Calculated properties

Formula; Symmetry; experiment; Functional; B_0 [GPa]
Ni1 Pd1 Sb6; C2/m; -; r2SCAN+rVV10; 81
O9 Tm1 V3; C2/c; -; r2SCAN+U; 30
CaScIn6; P4/mmm; -; r²SCAN; 52
O1 Sc3 Zr1; P4/mmm; -; r²SCAN; 85
Cu1 Ge12 P3 Si16; P1; -; r²SCAN; 86
As1 Hf2 Ni1; P2_1/m; -; r²SCAN; 162
Fe1 Ge3 Mn4; P6_322; -; r²SCAN; 112
Ba1 Ca1 F7 Fe1; P2_1/c; -; r2SCAN+U; 56
Ca1 Mg4 Zn1; Pmma; -; r²SCAN; 37
Ag2 Cd1 Se3 Sn1 Te1; Cm; -; r2SCAN+rVV10; 48
La1 O1 S1; Cmce; -; r2SCAN+rVV10; 97
ScPd5Te; P4/mmm; -; r²SCAN; 136
P1 Ru1 S1; P2_1/c; -; r²SCAN; 185
Li4FeNbW2O12; P1; -; r²SCAN; 117
Ag1 Ga1 S5 Zn3; C222_1; -; r²SCAN; 75
Pb2 Pt1; I4/mcm; -; GGA-PBEsol; 88
Ir2Al; Pnma; -; r²SCAN; 280
La4Pd3Bi8; P-4m2; -; r2SCAN+rVV10; 63
ScPtIn; P-62m; -; r²SCAN; 122
Al2 O1 Sc6; P-3m1; -; r²SCAN; 82
calcite-type VBO3; -; -; r2SCAN+U+rVV10; 210
C8 Nb15 Sb1; Cm; -; r²SCAN; 203
Tl2CrO4; Pnma; -; r2SCAN+rVV10; 34
In1 K1 Te2; I4/mcm; -; r2SCAN+rVV10; 22
Cd15 Ir1 O8 Te8; P1; -; r²SCAN; 58
Cu2 S3 Si1; Imm2; -; r2SCAN+rVV10; 93
RhGe15Te8Se8; P1; -; r²SCAN; 30
Cu15Au4Ge; P4/mmm; -; r²SCAN; 158
Al2SbP; P-4m2; -; r2SCAN+rVV10; 71
NiAl2S4; P-3m1; -; r2SCAN+rVV10; 45
Ag1 Ge1 P3 Si1; Cm; -; r²SCAN; 86
O4 Sn1 W1; Pnna; bulk modulus 73.6 GPa (synchrotron powder XRD in a diamond-anvil cell); r2SCAN+rVV10; 89